Calculated properties

At the MS-PBEl level, TaPdCuIn intermetallic (F-43m) shows a formation energy of -0.11 eV per atom.

According to EAM (force field), ZrCo5 intermetallic (F-43m) (uniaxially strained by -2.4% along [111]) has an energy relative to the unstrained cell of 4.802 meV/atom and a uniaxial stress, positive in tension of -5.116 GPa.

At the PBEsol level, alpha-B2O3 (P3121) (uniaxially strained by -3% along [0001]) shows a volume of 8.9 Å³ per atom. In experiments on unstrained B2O3 (P3121), the volume is 9.05 Å³/atom (diffraction).

At the PBEsol level, Mg2SiSe4 (P-3m1) shows a theoretical smallest direct gap of 1.213 eV.

According to PBEsol, VMnFeZn (F-43m) (remark: doubtful) has a volume of 11.6 Å³ per atom.

At the r2SCAN level, the indium gallium phosphide In5GaP6 (P3m1) shows a lattice constant a of 4.113 Å, a lattice constant c of 20.33 Å, a density of 4.626 g/cm³ and a mean distance to the nearest neighbour of 2.504 Å.

According to r2SCAN, the gallium indium aluminum nitride GaInAl2N4 (C2/m) (in the ScInAl2N4 lattice) has a bulk modulus of 191 GPa.

According to PBEsol, NiAu2 intermetallic (Cmcm) (remark: doubtful: it relaxed to a cell whose proportions differ from the given one's by over 8%) has a formation energy of 0.07 eV per atom.

According to r2SCAN, PdSn4 intermetallic (Ccce) (biaxially strained by +3% in the (001) plane, cell otherwise fixed) has a mean distance to the nearest neighbour of 2.843 Å, a shortest distance from Sn to its first shell of neighbours of 2.843 Å and a longest distance from Sn to its first shell of neighbours of 2.856 Å.

According to rev-vdW-DF2, the hafnium vanadium selenide HfVSe4 (P21/m) (in the ferromagnetic phase) has a net magnetic moment of 0.18 μB per atom.

According to HSE06, NbCr2Se5S (Cm) (-0.5% uniaxial strain along [010]) has a theoretical band gap of 0.00 eV.

According to PBEsol+DMFT, NiCa2O3F (P4/nmm) has a theoretical band gap of 0.00 eV.

At the HSE06 level, Li2C2N2SeS (Pm) (remark: doubtful: it includes the strain energy of another functional's geometry) shows a formation energy of -0.34 eV per atom.

According to r2SCAN+D4, C4OS5 (Pc) has a mean electron effective mass of 1.54 electron masses.

According to HSE06, Ag4TeS5 (I4/m) (at 5 GPa) has a density of states within about 0.2 eV of the Fermi level of 0.384 states/eV per atom.

At the HSE06 level, CrAu2 intermetallic (I4/mmm) (uniaxially strained by -1.2% along [001]) shows a net magnetic moment of 0.00 μB per atom.